Calculated properties

At the GW (G0W0 from PBE) level, rutile SnO2 [P42/mnm] shows a calculated direct band gap of 1.806 eV. When it is measured, the band gap is 3.7 eV (rutile, 0 K).

According to r2SCAN, K2SnCl6 [#14] (biaxial ε∥ = +2.4%, (010) plane) has a calculated direct band gap of 3.436 eV.

At the HSE06@PBE level, cubic BaZrO3 (biaxial ε∥ = -1.6%, (110) plane) shows a calculated direct band gap of 5.138 eV. When unstrained BaZrO3 (cubic perovskite, Pm-3m) is measured, the smallest direct gap is 4.86 eV (UV-visible transmittance).

At the PBE0@PBE level, Na4Mg2SeS3 [#42] (ε_[010] = +1.5%, uniaxial) shows a calculated direct band gap of 4.292 eV.

At the HSE06@PBE level, La2Se2HI [#25] (biaxial ε∥ = +2%, (100) plane) shows a calculated direct band gap of 1.335 eV.

At the r2SCAN level, Hf2GeO6 [#164] shows a calculated direct band gap of 2.803 eV.

According to HSE06@PBE, Mg4Se3Te [#8] has a calculated direct band gap of 2.821 eV.

According to HSE06@PBE, an atomically thin sheet of SnPbSSe (+0.75% in-plane biaxial strain) has a calculated direct band gap of 1.812 eV.

At the PBE level, Ge2N2O [Cmc21] (+1.6% biaxial strain in the (001) plane) shows a calculated direct band gap of 2.741 eV.

At the HSE06@PBE level, Sn3GeSi2N8 [#6] (ε_[010] = +0.75%, uniaxial) shows a calculated direct band gap of 2.300 eV.

At the GW (G0W0 from LDA) level, macedonite (PbTiO3) (biaxial ε∥ = +1%, (110) plane) shows a calculated direct band gap of 3.844 eV.

At the PBEsol0 level, HfSnS2Se2 [#156] (biaxial ε∥ = -1.5%, (0001) plane) shows a calculated direct band gap of 2.693 eV.

According to HSE06@PBE, CdZnGa4O8 [F-43m] (-3.6% biaxial strain in the (110) plane) has a calculated direct band gap of 3.615 eV.

According to PBE, BaSrTi2O6 [#225] ((001) biaxial strain, ε∥ = +2.4%, ε⊥ = 0) has a calculated direct band gap of 1.681 eV. Experimentally, BaSrTi2O6 (alloy, Pm-3m) has a smallest direct gap of 3.96 eV (film, optical transmittance).

According to PBE, Sn3S2Se4 [#156] has a calculated direct band gap of 0.894 eV.

According to PBE, an atomically thin sheet of MoS2 (+1.5% in-plane biaxial strain) has a calculated direct band gap of 1.527 eV.